We ran r2SCAN on AcRu2In2B (P4/mmm) and found that its cell volume per atom is 19.4 Å3/atom.
We ran r2SCAN on YNi2SiP (I4mm) and found that its cell volume per atom is 14.3 Å3/atom.
When LiCa2CuSb4 (P-4m2) is calculated with r²SCAN+rVV10, the cell volume per atom is 24.1 Å3/atom.
When LaPd2H2 (P6/mmm) is calculated with r2SCAN, the cell volume per atom is 14.1 Å3/atom.
We ran HSE06 on NaCl-type potassium bromide and found that its cell volume per atom is 37.0 Å3/atom. As measured, KBr (Fm-3m) has a volume of 35.94 Å³/atom (diffraction).
We ran PBE on SrRh2B2 (I4/mmm) and found that its cell volume per atom is 16.2 Å3/atom. In the lab, SrRh2B2 (Fddd) shows a volume of 15.02 Å³/atom (diffraction).
When WMoO6 (P4mm) is calculated with r²SCAN+D4, the cell volume per atom is 13.9 Å3/atom.
We ran r²SCAN+rVV10 on TiGe2O6 (R3) and found that its cell volume per atom is 10.3 Å3/atom.
We ran r²SCAN+rVV10 on CrB-type scandium monosilicide and found that its cell volume per atom is 18.0 Å3/atom.
We ran HSE06 on LiYMgAs2 (P3m1) and found that its cell volume per atom is 21.5 Å3/atom.
When InThTe (P4/nmm) is calculated with r²SCAN+rVV10, the cell volume per atom is 29.4 Å3/atom.
We ran HSE06+D3 on Cd(NH3)I (C2/m) and found that its cell volume per atom is 20.2 Å3/atom.
We ran r2SCAN on Yb2Tl (P63/mmc) and found that its cell volume per atom is 28.7 Å3/atom. In experiments on Yb2Tl (Pnma), the volume is 31.13 Å³/atom (diffraction).
We ran r2SCAN on KSiBH6 (R3m) and found that its cell volume per atom is 12.9 Å3/atom.
When K2Nb2WO9 (P3m1) is calculated with r2SCAN, the cell volume per atom is 13.3 Å3/atom.
We ran r²SCAN+rVV10 on K2TlTe6 (Imm2) and found that its cell volume per atom is 37.3 Å3/atom.
When VBe12 (vanadium beryllide) (I4/mmm) is calculated with r2SCAN, the cell volume per atom is 8.3 Å3/atom.
We ran r²SCAN+D4 on SeBr4 (selenium tetrabromide) (I4/mmm) and found that its cell volume per atom is 29.4 Å3/atom. In the lab, SeBr4 (P31c) shows a volume of 34.18 Å³/atom (diffraction).
We ran r2SCAN on BaPdBi (P-6m2) and found that its cell volume per atom is 31.8 Å3/atom.
When Na2Ti4O9 (sodium tetratitanate) (C2/m) is calculated with r2SCAN, the cell volume per atom is 11.6 Å3/atom.
We ran r²SCAN+rVV10 on TlICl (C2/c) and found that its cell volume per atom is 36.7 Å3/atom.
When La3ZrSb5 (P63/mcm) is calculated with r²SCAN+rVV10, the cell volume per atom is 28.4 Å3/atom.
We ran r²SCAN+rVV10 on LiScSe2 (P3m1) and found that its cell volume per atom is 22.2 Å3/atom.
When Th2PoO6 (Imm2) is calculated with PBEsol, the cell volume per atom is 14.1 Å3/atom.